Calculated properties

Crystal & Space group & System & Theory & Volume [Å³ per atom] & experiment \\
\hline
Na$_2$Pd$_3$O$_4$ & Immm & - & HISS & 12.1 & - \\
Bi$_3$AsSe$_6$ & R3m & +2% biaxial strain in the (0001) plane & GFN1-xTB (tight binding) & 25.0 & - \\
ZrSn$_3$O$_8$ & I$\bar{4}$2m & - & SevenNet-0 (machine-learned potential) & 12.0 & - \\
β-cristobalite SiO$_2$ & I$\bar{4}$2d & +2% uniaxial strain along [100] & DFT (r2SCAN) & 15.4 & unstrained SiO2 (P3121): volume 12.56 Å³/atom (diffraction) \\
Sn3Ge8Pb & P3m1 & -0.75% biaxial strain in the (11-20) plane & DFT-PBEsol & 26.9 & - \\
Cs$_2$RbAlF$_6$ & Fm$\bar{3}$m & - & SevenNet-l3i5 (machine-learned potential) & 19.5 & - \\
Ba$_2$GaAl & R3m & +4.5% biaxial strain in the (0001) plane & hybrid DFT (HSE06) & 44.2 & - \\
MgCdZnTe$_2$Se & C2 & - & OFR2 & 29.4 & - \\
GaAl$_3$P$_3$Sb & P3m1 & - & rev-vdW-DF2 & 22.9 & - \\
Mo$_3$PtSe$_8$ & R$\bar{3}$ & - & MACE-MPA-0 (machine-learned potential) & 19.4 & - \\
K$_2$Mg$_2$PAs & P4mm & - & DFT (r2SCAN) & 25.8 & - \\
AgGaSe$_2$ & P4$_2$/m & - & WC & 29.7 & AgGaSe2 (I-42d): volume 24.42 Å³/atom (diffraction) \\
MgSiO3 post-perovskite & Cmcm & +2% uniaxial strain along [010] & PET-OMat-S (machine-learned potential) & 8.5 & unstrained MgSiO3 (Pbca): volume 10.42 Å³/atom (diffraction) \\
WZnAl$_2$ & I$\bar{4}$m2 & - & optB86b-vdW & 14.6 & - \\
Cu$_2$AgVTe$_4$ & P$\bar{4}$2m & - & SCAN & 26.8 & - \\
Mn$_4$ZnAl & Cmmm & - & PET-OMat-S (machine-learned potential) & 11.7 & - \\
NiAs-type NbS & - & +2% uniaxial strain along [1-100] & DFT (r2SCAN) & 15.7 & unstrained NbS (P63/mmc): volume 15.42 Å³/atom (diffraction) \\
TiNbFe & Imma & - & hybrid DFT (HSE06) & 15.1 & - \\
Cs4Au2SbAs & Amm2 & - & r2SCAN+rVV10+SOC & 37.9 & - \\
MoCuFeAl & P4mm & - & DFT-PBEsol & 12.5 & - \\
Cd$_4$HgS$_3$Te$_2$ & R3m & - & PET-OMat-S (machine-learned potential) & 30.2 & - \\
Cu$_3$Al$_5$ & Fmm2 & - & DFT (r2SCAN) & 14.0 & - \\
BaIrCuZn & R3m & - & hybrid DFT (HSE06) & 23.0 & - \\
SnCaF$_4$ & P4/mmm & - & DFT-PBEsol & 14.7 & - \\